First-principles data

Formula & Space group & Case & observed & Method & Remark & Result \\
\hline
TiV2NbO8 & Pm & shear strain of +2.25% between the [010] and [100] directions & - & GGA-PBE & doubtful: the cells may differ in a second way, such as a distortion that only some of them made, so their differences needn't come from the stated change & shortest Ti–neighbor distance in the first coordination shell 1.878 Å; d_max from Ti to its first coordination shell 1.974 Å \\
CdO & P42/mnm & - & CdO (Fm-3m): volume = 12.94 Å³/atom (diffraction) & GGA-PBEsol & - & mean atomic volume 17 A^3/atom \\
BaCd2P2 & P-3m1 & biaxially strained by +1% in the (11-20) plane, cell otherwise fixed & - & r²SCAN & doubtful & conduction-band effective mass 0.15 m_e \\
CoNiSi2 & P21 & - & - & GGA-PBE & - & N(E) within ~0.2 eV of E_F 0.418 states/eV per atom \\
MnCoPd3Pt3 & P-4m2 & - & - & SevenNet-l3i5 (machine-learned potential) & - & bulk elastic modulus 192 GPa \\
KAs4O6I & P6/mmm & - & - & HSEsol & - & computed direct band gap 4.071 eV \\
PtGe2 & Cmce & - & - & MACE-MPA-0 (machine-learned potential) & without LO-TO splitting & highest-frequency Γ mode without LO–TO splitting 214 1/cm \\
CdZnSSe & Pmc21 & uniaxial strain ε = +1.2% along [010] & - & MACE-MPA-0 (machine-learned potential) & - & E_strain 0.615 meV/atom; axial stress under uniaxial loading (tensile positive) 0.663 GPa \\
hexagonal InGaO3 & P63/mmc & +1.5% uniaxial strain along [0001] & - & r²SCAN+rVV10 & - & conduction-band effective mass 0.21 m_e \\
B2 TiPd & Pm-3m & - & - & GGA-PBEsol & - & computed energy gap 0.0 eV \\
KAgIn2Se4 & I-4 & at p = 2 GPa & - & HSEsol & doubtful: the step to a band edge, which was taken from another method's bands, may not hold here & computed energy gap 0.8 eV \\
Y3TiO6 & P-62m & +0.75% equibiaxial strain in (0001) & - & r²SCAN & - & lattice constant a 6.880 Å; c lattice constant 4.213 Å; calculated density 3.947 g/cm3; avg. NN distance r_NN 2.066 Å; shortest Ti–neighbor distance in the first coordination shell 1.896 Å; d_max from Ti to its first coordination shell 2.106 Å \\
HfZr2TiO8 & C222 & -3% biaxial strain in the (001) plane & - & GW (G0W0 from PBE) & - & computed energy gap 4.7 eV \\
Si2N2O & Cmc21 & -1.2% equibiaxial strain in (010) & - & GGA-PBE & - & computed direct band gap 5.090 eV \\
TiTaCoAl5 & P4/mmm & - & - & EAM (force field) & - & single-crystal elastic constant C11 135.3 GPa; single-crystal elastic constant C12 136.8 GPa; single-crystal elastic constant C13 98.71 GPa; single-crystal elastic constant C33 115.5 GPa; single-crystal elastic constant C44 41.82 GPa \\
YMoPt2 & Amm2 & - & - & SCAN & doubtful: the average over energy may be far from the value at the Fermi level itself, and can even change the other way & N(E) within ~0.2 eV of E_F 0.584 states/eV per atom; mean Fermi velocity ⟨v_F⟩ 2.897 10⁵ m/s \\